Calculated properties

* Ba3Sr3Ir3Al2Ga in Cm: LDA (remark: doubtful: it includes the strain energy of another functional's geometry) formation energy from the elements -0.39 eV atom⁻¹
* Mo₂C in #58: r²SCAN formation energy from the elements -0.17 eV atom⁻¹; vs expt.: Mo2C (cph metal sublattice): formation enthalpy = -46 kJ/mol (298 K)
* SnSe in P21/m: HSE06 (remark: doubtful: it includes the strain energy of another functional's geometry) formation energy from the elements -0.42 eV atom⁻¹; vs expt.: SnSe (Pnma): formation enthalpy = -91 kJ/mol, or -0.47 eV/atom (298 K, thermochemical tables)
* CaBi in #194: SG4 (remark: doubtful: it includes the strain energy of another functional's geometry) formation energy from the elements -0.75 eV atom⁻¹
* Fr₂ThI₆ in #164: MS2 (remark: doubtful: it includes the strain energy of another functional's geometry) formation energy from the elements -1.58 eV atom⁻¹
* chalcopyrite MgSiP₂ in #122: GGA-PBEsol formation energy from the elements -0.42 eV atom⁻¹
* Y₂CN₂O₂ in #164: HSE06 formation energy from the elements -2.29 eV atom⁻¹
* MgSc₃Ni₂ in #123: LDA (remark: doubtful: it includes the strain energy of another functional's geometry) formation energy from the elements -0.35 eV atom⁻¹
* H₃InNF₃ in #39: r²SCAN formation energy from the elements -1.65 eV atom⁻¹
* LuNi in #62: r2SCAN+rVV10 formation energy from the elements -0.46 eV atom⁻¹; vs expt.: formation enthalpy = -95 kJ/mol (give or take 0.023, by high-temperature direct synthesis calorimetry)
* AlB2-type ScB2 in P6/mmm: r²SCAN formation energy from the elements -0.92 eV atom⁻¹; vs expt.: formation enthalpy = -307 kJ/mol (298 K, solute-solvent drop calorimetry)
* MnNiSe4 in C2/m: PET-OMat-S (machine-learned potential) (remark: doubtful: it includes the strain energy of another functional's geometry) formation energy from the elements -0.35 eV atom⁻¹
* IrIn5 in I4/mcm: BEEF-vdW (remark: doubtful: it includes the strain energy of another functional's geometry) formation energy from the elements -0.03 eV atom⁻¹
* ZrHf2Se3S3 in Cm: rev-vdW-DF2 formation energy from the elements -1.54 eV atom⁻¹
* tetragonal perovskite SrHfO₃: HSE06 formation energy from the elements -3.55 eV atom⁻¹; vs expt.: SrHfO3 (monoclinic): formation enthalpy = -1783.6 kJ/mol (298 K)
* HfZr₅GaBi₂ in #38: r²SCAN formation energy from the elements -0.52 eV atom⁻¹